DFT (PBEsol) gives Cu3AuAg (space group C2/c) a bulk modulus of 156 GPa. r2SCAN meta-GGA predicts that MgIrGa (space group I4mm) has a bulk modulus of 124 GPa. DFT-LDA gives GeBiTe3 (space group P-31m) a bulk modulus of 29 GPa. rVV10 predicts that Pb3Cl3IBr2 (space group R3) has a bulk modulus of 18 GPa. DFT (PBEsol) gives Ba2PdH4 (space group I4/mmm) a bulk modulus of 34 GPa. DFT (PBEsol) predicts that Ba2MgF6 (space group P-3m1) has a bulk modulus of 78 GPa. HSE12s gives SrHg2Al2 (space group I4/mmm) a bulk modulus of 57 GPa. DFT (PBEsol) gives CaV2O6 (space group C2/m) a bulk modulus of 28 GPa. When CaV2O6 (C2/m) is measured, the bulk modulus is 49.1 GPa (powder, high-pressure synchrotron X-ray diffraction). DFT (PBEsol) predicts that LaLuCu2O2Te2 (space group P4mm) has a bulk modulus of 81 GPa. PET-MAD-S 1.6 (machine-learned potential) predicts that HfTa2V3C6 (space group P4mm) has a bulk modulus of 245 GPa. PET-OMAD-S (machine-learned potential) predicts that TiPtSi (space group F-43m) has a bulk modulus of 179 GPa. PET-MAD-S 1.6 (machine-learned potential) gives Al6P5As (space group C222) a bulk modulus of 78 GPa. DFT (PBEsol) gives HfNb5N6 (space group P-6m2) a bulk modulus of 330 GPa. SevenNet-0 (machine-learned potential) gives HfSiC2 (space group R3m) (remark: doubtful: the cell is unstable against strain in DFT) a bulk modulus of 185 GPa. DFT (PBEsol) predicts that Zr3RuCd2 (space group P4/mmm) has a bulk modulus of 120 GPa. HSE03 gives LaIrGa5 (space group P4/mmm) a bulk modulus of 91 GPa. DFT (PBEsol) predicts that Ca4N2HBr (space group R-3m) has a bulk modulus of 58 GPa. DFT (PBEsol) predicts that CaAl2As2 (space group R-3m) has a bulk modulus of 62 GPa. PET-OMat-S+D3(BJ) (machine-learned potential) gives YClI2 (space group C2/m) a bulk modulus of 10 GPa. PET-MAD-S 1.6 (machine-learned potential) predicts that NbMo5PtIr (space group Pmm2) has a bulk modulus of 198 GPa. SevenNet-0+D3(BJ) (machine-learned potential) gives Ag4Sn2SeS3Te2 (space group P1) a bulk modulus of 49 GPa. PET-OMAD-S+D3(BJ) (machine-learned potential) predicts that MgZn2Se3 (space group P31m) has a bulk modulus of 60 GPa. PET-MAD-S 1.6 (machine-learned potential) predicts that Ca8AgPd3 (space group P422) has a bulk modulus of 35 GPa. DFT (PBEsol) predicts that MgBeSn2As4 (space group I-4) has a bulk modulus of 58 GPa.